Computed values

PBE+U predicts that Rb2CoGe2O6 [C2221] has a lattice parameter along the a axis of 6.768 Å, a cell parameter along the b axis of 10.04 Å and a c of 11.09 Å.
DFT (PBEsol) predicts that Fe2CoNi [P4/mmm] has a ΔE_f of 0.0 eV atom⁻¹.
mBJ gives w-AlN (-1.6% biaxial strain in the (0001) plane) a calculated E_gap of 5.8 eV. As measured, unstrained AlN (2H, P63mc) has a band gap of 6.2 eV (direct).
PBE+U predicts that Sr3CrO5 [I4/mcm] has a lattice parameter along the a axis of 6.957 Å and a c of 11.42 Å.
DFT-LDA gives ZrGe2SiS8 [C2/m] an average nearest-neighbor distance at the 3-coordinate S site of 2.409 Å.
DFT-LDA predicts that InGaAl2O6 [R3] (-1.5% uniaxial strain along [11-20]) has an average electron effective mass of 0.31 m_e.
HSE06@PBE predicts that wurtzite CdS [P63mc] (+1% uniaxial strain along [11-20]) has a calculated lowest direct band-gap energy E_dir of 2.103 eV. As measured, unstrained CdS (wurtzite, P63mc) has a band gap of 2.5 eV (bulk).
DFT (PBEsol) gives B2Al4NAs5 [P3m1] a ΔE_f of 0.2 eV atom⁻¹.
DFT (PBEsol) gives Ga3AlP4 [Pmm2] (+1.12% shear strain between [100] and [010]) a mean nearest-neighbor separation of 2.356 Å, a shortest P nearest-neighbour distance of 2.354 Å and a maximum first-shell P–neighbour separation r_max of 2.364 Å.
MACE-MPA-0 (machine-learned potential) predicts that HgZnS2 [R3m] has a G_VRH of 21.59 GPa, a modulus of elasticity (Hill average) of 57.52 GPa, a C11 of 87.96 GPa, a C12 of 39.75 GPa, a C13 of 37.18 GPa and a C33 of 112.4 GPa.
DFT (PBEsol) gives AuCu2 [Fd-3m] (on the lattice of MgCu2) a min. optical phonon freq. at Γ (imag. as negative) of 49.68 cm-1.
PET-MAD-S 1.6 (machine-learned potential) predicts that SiC [Fmmm] (remark: without LO-TO splitting) has a highest phonon wavenumber at q = 0 (without LO–TO splitting) of 1158 cm-1. As measured, SiC (3-layer polytype, F-43m) has a highest zone-centre phonon of 795 cm⁻¹ (Raman).
rSCAN gives Sr2AlNbO6 [P4/mmm] (-1% biaxial strain in the (100) plane) an average volume per atom of 12 Å³ per atom.
WC predicts that CdMnSSe [Cm] (remark: doubtful: it includes the strain energy of another functional's geometry) has a ΔE_f of -0.5 eV atom⁻¹.
TPSS gives PdNiGe [P4/nmm] a DOS near E_F (about ±0.2 eV) of 0.175 states/eV per atom.
HSE06 hybrid DFT predicts that a sheet of GeSb2Te4 (+1% biaxial strain in its plane) has a calculated E_gap of 0.5 eV.
PET-OMAD-S (machine-learned potential) predicts that Y2AlBN4 [Cm] has a ΔE_f of -1.2 eV atom⁻¹.
DFT (PBEsol) gives CuSbF4 [Cmmm] (remark: doubtful) a shortest Cu nearest-neighbour distance of 2.146 Å.
PBE+D3(BJ) predicts that ZrTiS4 [P-3m1] (-2.4% biaxial strain in the (0001) plane) has a lattice parameter along the a axis of 3.425 Å, a c of 11.31 Å, a density of 3.865 g/cm3, a mean nearest-neighbor separation of 2.470 Å, a shortest S nearest-neighbour distance of 2.424 Å and a maximum first-shell S–neighbour separation r_max of 2.517 Å.
r2SCAN+rVV10+SOC predicts that Ga2AlN3 [Imm2] (-1% uniaxial strain along [010]) has a harmonic mean of the directional hole effective masses of 0.527 m_e, an energy difference ΔE with respect to the unstrained lattice of 1.080 meV per atom and a uniaxial stress (tension positive) of -3.165 GPa.
r2SCAN+D3(BJ)-ATM gives ZrSn3S8 [R-3m] (+1.6% uniaxial strain along [0001]) an average volume per atom of 24 Å³ per atom.
SevenNet-0 (machine-learned potential) gives B2 RhAl [Pm-3m] a bulk elastic modulus of 207 GPa.
PET-MAD-S 1.6 (machine-learned potential) predicts that zinc-blende AlSb has a ΔE_f of -0.3 eV atom⁻¹. Experimentally, AlSb (F-43m) has a formation enthalpy of -50.2 kJ/mol.
MACE-MPA-0 (machine-learned potential) predicts that CdMn2SnO6 [R3] has a min. optical phonon freq. at Γ (imag. as negative) of 77.67 cm-1.